At the MS2 level, a scheelite-type calcium molybdenum oxide(001) slab (thickness t = 8.7 Å) shows a CBM depth below vacuum of 4.18 eV.

According to GGA-PBEsol, trigonal ZrTi₂N₃ (P3̄m1, #164) has a V/N of 10.1 Å3/atom.

At the GGA-PBEsol level, fluorine at the carbon position (next to 2 Hf and 4 Ti) in tetragonal ordered Hf₀.₅Ti₀.₅C (P4/mmm, #123) (sublattice concentration 1/16) shows a mean density of states in a window of roughly ±0.4 eV centred on E_F of 0.231 states/eV per atom.

At the r2SCAN+rVV10 level, a neutral lithium monovacancy (site 2 of 2) in triclinic Li₂CuMoWO₈ (P1, #1) (26-atom simulation cell, with respect to the elemental phases) (remark: doubtful: it includes the strain energy of another functional's geometry) shows a formation enthalpy of 4.97 eV.

According to GGA-PBE, a rhombohedral ordered Hg₀.₅Zn₀.₅Te(112̄0) slab (R3m, #160) (thickness t = 4.4 Å) has a CBM depth below vacuum of 3.22 eV.

According to RPBE, an orthorhombic ZrNb₃(010) slab (Cmmm, #65) (thickness t = 9.6 Å) (remark: doubtful) has a mean density of states in a window of roughly ±0.2 eV centred on E_F of 1.433 states/eV per atom.

According to HSE06@PBE, the (010) surface plane of monoclinic gallium sesquitelluride (Ga₂Te₃) (Cc, #9) (thickness t = 6.4 Å) has a VBM depth below vacuum of 5.41 eV.

According to GGA-PBEsol, Mn substituting for Re in Re2C (P63/mmc) (1 in 16) has a substitution energy E_sub of 0.26 eV.

According to GGA-PBE, the (111) surface plane of cubic yttrium hexaboride (YB₆) (Pm3̄m, #221) (thickness t = 4.7 Å) has an avg. NN distance r_NN of 1.791 Å, a z_max − z_min of the slab's atomic positions of 3.144 Å and a shortest interatomic contact of 1.623 Å.

At the LDA level, a trigonal VMoN₂(101̄0) slab (P3̄m1, #164) (thickness t = 4.9 Å) shows a mean density of states in a window of roughly ±0.2 eV centred on E_F of 0.544 states/eV per atom.

According to PET-MAD-S 1.6 (machine-learned potential), a neutral silicon monovacancy (next to 3 Mo, 2 Nb and 9 Si) in orthorhombic Nb₂MoSi₆ (C222, #21) (36-atom simulation cell, with respect to the elemental phases) has a formation enthalpy of 1.40 eV.

At the r²SCAN level, the (110) surface of fluorite-type PtAl2 (Fm-3m) (6.3 Å film) (remark: doubtful: the k-mesh, or the interpolation on it, may be too coarse) shows a mean density of states in a window of roughly ±0.2 eV centred on E_F of 0.519 states/eV per atom.

At the GGA-PBE level, orthorhombic Ti₃CN₂ (Immm, #71) (remark: doubtful: it includes the strain energy of another functional's geometry) shows an E_form of -1.48 eV per atom.

According to r²SCAN, a neutral sulfur monovacancy (site 3 of 3) in trigonal ordered SnS₁.₅Te₀.₅ (P3m1, #156) (24-atom simulation cell, with respect to the elemental phases) (remark: doubtful: it includes the strain energy of another functional's geometry) has a formation enthalpy of 1.08 eV.

According to GGA-PBE, orthorhombic ordered In₀.₆₂₅Ga₀.₁₂₅Al₀.₂₅P (Amm2, #38) has a hole eff. mass (directional harmonic avg.) of 0.191 m_0 and an energy relative to the composition-weighted average of Ga₃AlP₄ and In₃AlP₄ in their Pmm2 forms of 8.341 meV per atom.

At the PBEsol+D3(BJ) level, an orthorhombic InAl₂As₃(010) slab (Imm2, #44) (thickness t = 12.4 Å) shows a CBM depth below vacuum of 4.32 eV.

According to LDA, a neutral selenium monovacancy (next to 3 Sb) in rhombohedral GeSb₂Se₂Te₂ (R3m, #160) (28-atom supercell) has a theoretical gap between the highest occupied and lowest unoccupied levels of 0.101 eV.

According to GGA-PBE, monoclinic CaMn₂O₄ (C2/c, #15) has a theoretical width of the largest electronic gap close to E_F of 1.223 eV and a theoretical gap between the highest occupied and lowest unoccupied levels of 1.223 eV.

Measurements on SiO2 (amorphous) find a mean surface energy of 0.27 J/m² (surface enthalpy). According to PET-OMat-S+D3(BJ) (machine-learned potential), the (110) surface plane of stishovite (silicon(IV) oxide) (thickness t = 5.9 Å) has a surface formation energy of 1.28 J/m^2.

In experiments on AlCl3 (C2/m), the volume is 22.09 Å³/atom (diffraction). At the SevenNet-l3i5 (machine-learned potential) level, cubic aluminium trichloride (AlCl₃) (Pm3̄m, #221) shows a V/N of 26.5 Å3/atom.

At the PET-OMat-S (machine-learned potential) level, monoclinic PdPtHgTe₃ (C2/m, #12) shows a bulk modulus B of 50 GPa.

At the LDA level, a neutral arsenic monovacancy (next to 2 Ga and 2 In) in orthorhombic ordered In₀.₂₅Ga₀.₇₅As (Amm2, #38) (32-atom simulation cell, with respect to the elemental phases) (remark: doubtful: it includes the strain energy of another functional's geometry) shows a formation enthalpy of 2.33 eV.

At the MACE-MPA-0 (machine-learned potential) level, tetragonal Cr₄Fe₃RuN₂ (I4/mmm, #139) shows a V/N of 10.5 Å3/atom.

According to PBE+D3(BJ), monoclinic Na₃Li₃CdBr₈ (C2/m, #12) (remark: doubtful: it includes the strain energy of another functional's geometry) has an E_form of -1.61 eV per atom.